Simulation summary

Calculations on cubic PbSnHfTiO₆ in F4̄3m with vdW-DF2 yield a hole effective mass (harmonic mean over directions) of 0.443 m0.

With DFT (PBEsol), we obtain for rhombohedral Pt₃NiAl₄ in R3 (under biaxial strain of +1% in the (0001) plane) a lowest q = 0 optical phonon frequency ν_opt (minus sign if imaginary) of 92.84 1/cm.

With DFT (PBEsol), we obtain for Lu₂Zr₂O₇ pyrochlore an enthalpy of formation of -3.51 eV/atom.

Calculations on NiO in P42/mmc (+2% uniaxial strain along [100], other dimensions held) with r2SCAN meta-GGA yield a lowest q = 0 optical phonon frequency ν_opt (minus sign if imaginary) of 221.1 1/cm.

Calculations on HfZrTiSiO8 in I-4m2 with MACE-MPA-0 (machine-learned potential) yield an average volume per atom of 11.9 Å3/atom.

With PBE+D3(BJ), we obtain for hexagonal ordered W₀.₅Mo₀.₅SeTe in P6̄m2 (under biaxial strain of -0.5% in the (0001) plane) an energy relative to the unstrained structure of 0.718 meV/atom and a mean in-plane stress σ∥ (positive = tensile) of -0.982 GPa.

Calculations on a sheet of ordered SnS₀.₅Se₀.₅ with DFT (PBE) yield a theoretical E_gap of 1.17 eV.

With DFT (PBEsol), we obtain for hexagonal Au₂AlSn in P6̄m2 a lowest q = 0 optical phonon frequency ν_opt (minus sign if imaginary) of 47.52 1/cm.

Calculations on orthorhombic Ba₃Ti₂SnO₉ in Amm2 with DFT (PBE) (remark: doubtful) yield a hole effective mass (harmonic mean over directions) of 1.304 m0.

With revPBE+D3(BJ), we obtain for monoclinic NaP₂BiSe₆ in P2₁ (+1% (001) biaxial strain, out-of-plane dimension fixed) a theoretical smallest direct gap of 1.840 eV.

With DFT (PBE), we obtain for orthorhombic MnFe₂Co in Pmmm (-2.25% strain along [100], no Poisson relaxation) a net magnetic moment μ of 2.00 μB/atom.

With PBE0@PBE, we obtain for willemite-II silicon nitride (at 8 gigapascals) a theoretical smallest direct gap of 6.534 eV. Measurements on Si3N4 (cubic spinel, Fd-3m) at ambient pressure find a band gap of 4.8 eV (powder, soft X-ray absorption and emission spectroscopy).

With GFN1-xTB (tight binding), we obtain for NbMo3S7Se in Pm (+1.5% biaxial strain in the (001) plane) (remark: doubtful: it relaxed to a cell whose proportions differ from the given one's by over 8%) an average volume per atom of 18.0 Å3/atom.

Calculations on rhombohedral ordered Sr₀.₅Ca₀.₅O in R3̄m with DFT (PBE) yield an incompressibility of 95 GPa.

With MACE-MPA-0 (machine-learned potential), we obtain for GeTaCSn in Pmm2 (remark: doubtful: it relaxed to a cell whose proportions differ from the given one's by over 8%) an incompressibility of 71 GPa.

Calculations on orthorhombic ordered Sn₀.₅Si₀.₅O₂ in Pmn2₁ (under biaxial strain of -0.5% in the (001) plane) with DFT (PBE) yield a theoretical smallest direct gap of 1.812 eV.

Calculations on monoclinic Co₃Pd in C2/m with MACE-MPA-0 (machine-learned potential) yield an enthalpy of formation of 0.08 eV/atom.

Calculations on trigonal GaAl₂P₃ in P3m1 with DFT (PBEsol) yield a hole effective mass (harmonic mean over directions) of 0.292 m0.

With PBE+D3(BJ), we obtain for trigonal ZrSn₄S₁₀ in P3̄m1 (under biaxial strain of -1.6% in the (0001) plane) a lattice constant a of 3.602 Å, a cell parameter along the c axis of 29.25 Å, a crystallographic density Dx of 4.481 g cm⁻³, a mean NN distance of 2.562 Å, a minimum distance from Zr to its nearest neighbors of 2.551 Å and a d_max from Zr to its first coordination shell of 2.551 Å.

With PBE+D3(BJ), we obtain for PbSi4C7 in P-6 (at 1 GPa) a ΔV/V of -2.356 %.

Calculations on LuNaSSe in I41md with DFT (PBE) yield an average volume per atom of 23.1 Å3/atom.

Calculations on cubic LaZn₃B in Pm3̄m (at 4 gigapascals) with PET-OMat-S (machine-learned potential) yield an incompressibility of 85 GPa.

Calculations on SnGe3Se4 in Pm (+1% uniaxial strain along [100]) with DFT-LDA (remark: doubtful) yield a hole effective mass (harmonic mean over directions) of 0.338 m0.

With r2SCAN meta-GGA, we obtain for trigonal Ru₆CN₂ in P312 (remark: doubtful: it includes the strain energy of another functional's geometry) an enthalpy of formation of 0.35 eV/atom.